Crystal & Symmetry & System & Method & Remark & Highest-frequency Γ mode without LO–TO splitting [1/cm] & expt. \\
\hline
BN & F-43m & -2% biaxial strain in the (001) plane & PBE+D4 & without LO-TO splitting & 1090 & unstrained BN (F-43m): highest zone-centre phonon 1054 cm⁻¹ \\
Mg$_6$SSe$_5$ & R3 & - & GGA-PBEsol & without LO-TO splitting & 317 & - \\
Ag$_2$TaNbO$_6$ & Fm$\bar{3}$m & - & SevenNet-l3i5 (machine-learned potential) & without LO-TO splitting & 921 & - \\
CdPtH$_6$ & R$\bar{3}$m & - & PET-MAD-S 1.6+D3(BJ) (machine-learned potential) & without LO-TO splitting & 2145 & - \\
MgZn$_4$O$_5$ & R$\bar{3}$m & - & rigid-ion Morse (force field) & without LO-TO splitting & 720 & - \\
Mo$_3$Pt & Pm$\bar{3}$m & - & EAM (force field) & without LO-TO splitting & 190 & - \\
LiMg$_6$GaO$_8$ & P4/mmm & uniaxial strain ε = -1% along [110] & GGA-PBE & without LO-TO splitting & 637 & - \\
Bi$_2$Te$_2$S & R3m & - & DFT-LDA & without LO-TO splitting & 199 & - \\
Zr$_3$Ge$_3$N$_8$ & R$\bar{3}$m & - & SevenNet-0 (machine-learned potential) & without LO-TO splitting & 807 & - \\
NbCrCN & P3m1 & - & MACE-MPA-0 (machine-learned potential) & without LO-TO splitting & 479 & - \\
Hf6WGa2 & P-62m & - & PET-OMat-S (machine-learned potential) & without LO-TO splitting & 192 & - \\
TaNbP$_2$ & Imm2 & - & PET-OMat-S (machine-learned potential) & without LO-TO splitting & 387 & - \\
lithium fluoride (LiF) & - & - & GGA-PBE & without LO-TO splitting & 279 & highest zone-centre phonon 305.2 cm⁻¹ \\
CsCl-type ruthenium monosilicide & - & ε$_{biax}$ = +1% in the (001) plane & GGA-PBEsol & without LO-TO splitting & 229 & - \\
InGaS$_2$ & P6$_3$mc & - & PET-MAD-S 1.6+D3(BJ) (machine-learned potential) & without LO-TO splitting & 332 & - \\
In$_2$GaP$_2$Sb & Imm2 & - & DFT-LDA & without LO-TO splitting & 355 & - \\
fluorite-type cobalt disilicide & - & - & GGA-PBE & without LO-TO splitting & 332 & - \\
Cu$_2$GaAlO$_4$ & P$\bar{3}$m1 & +1% uniaxial deformation along [11$\bar{2}$0], cell otherwise fixed & GGA-PBEsol & without LO-TO splitting & 769 & - \\
antifluorite magnesium plumbide & - & uniaxial strain ε = +1% along [110] & PET-OMat-S (machine-learned potential) & without LO-TO splitting & 194 & - \\
hexagonal close-packed nickel & - & ε$_{biax}$ = +3% in the (0001) plane & PET-OMat-S (machine-learned potential) & without LO-TO splitting & 291 & - \\
Cd2AsI & P3m1 & +3% shear strain between [0001] and [1-100] & PBE+D3(BJ) & without LO-TO splitting & 207 & - \\
Sn$_2$ZnO$_3$ & - & 2D form, ε$_{biax}$ = +4% in plane & GGA-PBE & without LO-TO splitting & 473 & - \\
RuIr & P4/mmm & sheared by +1.5% between the [001] and [110] axes & MACE-MPA-0 (machine-learned potential) & without LO-TO splitting & 153 & - \\
MgCdS$_2$ & R$\bar{3}$m & ε$_{biax}$ = +1.5% in the (0001) plane & GGA-PBE & without LO-TO splitting & 266 & - \\